Simulation summary

LDA run on WCoAl [P3₁12] finished: atomic volume = 12.9 A^3/atom
rev-vdW-DF2 run on PdPtTe₂ [R3m], As incorporated on the Te sublattice (As_Te) (next to 3 Pt), 7.14% As doping finished: lattice constant a = 3.986 Å, c = 19.82 Å, mean dopant-site bond length (CN = 3) = 2.463 Å, change in cell volume per atom = -1.213 %
rSCAN run on copper(I) chromite (CuCrO₂) [C2/m] finished: maximum local spin moment = 2.804 Bohr magnetons [expt.: CuCrO2 (R-3m): ordered moment = 2.8 μB (single crystal, for Cr, 5 K, neutron diffraction)]
RPBE run on Ga₃P₂Sb(0 1 0) surface [Imm2], 18.2-Å-thick slab finished: surface energy per unit area = 0.65 J/m2
PBE0 run on Al₆Se₅S [Cm], neutral interstitial Se (Seᵢ), calculated in a cell of 36 atoms finished: theoretical largest energy gap near the Fermi level = 2.803 eV, theoretical gap between the highest occupied and lowest unoccupied levels = 2.803 eV
PBE run on indium metal (In), film with its surfaces parallel to the (001) planes, thickness ≈ 7 Å, Fe substituted for the outermost In (remark: doubtful) finished: density of states within about 0.2 eV of the Fermi energy = 0.839 states/eV per atom
HSE06@PBE run on bridgmanite (magnesium metasilicate) [Pnma], (0 0 1) surface plane, 7.1-Å-thick slab finished: theoretical VBM–CBM gap = 5.29 eV [expt.: bulk MgSiO3 (enstatite, Pbca): band gap = 8.8 eV (300 K, normal-incidence specular reflectance)]
r2SCAN+rVV10 run on Al13Os4 [P-1], Fe substituting for Al (site 7 of 7), 1 in 26 (remark: doubtful: it includes the strain energy of another functional's geometry) finished: ΔE_sub = 0.77 eV
PBEsol run on ScCu₂PS₂(1 0 0) surface [I4/mmm], 5.5-Å-thick slab finished: mean nearest-neighbor separation = 2.284 Å, slab thickness d between the centres of the outermost atoms = 5.373 Å, shortest interatomic distance d_min = 2.172 Å
MACE-MPA-0 (machine-learned potential) run on Sc₃HfZr₂FeTe₂ [Pm] finished: Voigt–Reuss–Hill shear modulus = 37.24 GPa, VRH Young's modulus = 96.01 GPa, Γ-point frequency of the computational cell's topmost phonon branch = 200.2 cm^-1, Sc₃Zr₃FeTe₂–Sc₃Hf₃FeTe₂ mixing energy (Amm2 endmembers as reference) = -11.60 meV per atom, ν_VRH = 0.289, longitudinal acoustic velocity (polycrystalline average) = 4.259 km/s
PBEsol run on MnFe₂Al [Immm], Pb incorporated on the Al sublattice (Pb_Al), biaxial ε_∥ = +0.75% in (100) ({110} in cubic indices), 1/8 substitution finished: net spin magnetisation per cell = 0.901 Bohr magnetons, maximum local spin moment = 2.281 Bohr magnetons
WC run on Be₃ZnS₂Se₂ [R3m] finished: theoretical direct band gap = 2.990 eV
r2SCAN+rVV10 run on Cs₂TiCl₃Br₃(112̄0) surface [R3m], 14.8-Å-thick slab finished: ionization potential (IP) = 6.79 eV
EAM (force field) run on TiCuAl₄ [P4/nmm] (remark: doubtful: it relaxed to a cell whose proportions differ from the given one's by over 8%) finished: single-crystal elastic constant C11 = 59.74 GPa, single-crystal elastic constant C12 = 116.0 GPa, single-crystal elastic constant C13 = 75.45 GPa, single-crystal elastic constant C33 = 89.51 GPa, single-crystal elastic constant C44 = 3.94 GPa
r2SCAN run on ordered Hf₀.₅Ti₀.₅O₂ [Pmn2₁], Sc incorporated on the Ti sublattice (Sc_Ti), 1 of 4 replaced finished: net spin magnetisation per cell = 1 Bohr magnetons, maximum local spin moment = 0.142 Bohr magnetons
PBEsol run on L12 AuCu₃(1 1 1) surface [Pm3̄m], 4.3-Å-thick slab finished: surface energy per unit area = 1.36 J/m2
r2SCAN+D3(BJ) run on yttrium monobromide (YBr) [P3̄m1] finished: density of states within about 0.2 eV of the Fermi energy = 1.385 states/eV per atom, average v_F = 2.009 10⁵ m/s
MACE-MPA-0+D3(BJ) (machine-learned potential) run on gadolinium orthogallate (GdGaO₃) [R3c] finished: formation energy per atom = -2.89 eV per atom
r2SCAN run on GaAl₂N₃ [R3], Sn incorporated on the Ga sublattice (Sn_Ga) (site 1 of 2), 1 of 8 replaced (remark: doubtful: it includes the strain energy of another functional's geometry) finished: ΔE_sub = 4.02 eV
PBEsol run on Mg₃CdZn₂O₆ [P1] finished: atomic volume = 12.5 A^3/atom
PBEsol run on pyrite-type NiS2 [Pa-3], (001) surface, 5.5 Å film finished: surface energy per unit area = 0.36 J/m2
RPBE run on spinel cadmium indium oxide, neutral H interstitial (Hᵢ), relative to the pure elements, supercell of 28 atoms (remark: doubtful: it includes the strain energy of another functional's geometry) finished: defect formation energy = 0.78 eV
PBEsol run on L12 Au₃Ni finished: lattice constant a = 3.971 Å, calculated density = 17.23 g cm⁻³, mean nearest-neighbor separation = 2.808 Å, shortest interatomic distance d_min = 2.808 Å
HSE06 run on Sb2SeTe2 [R3m], sheet, 1 layer (remark: doubtful) finished: ionization potential (IP) = 5.64 eV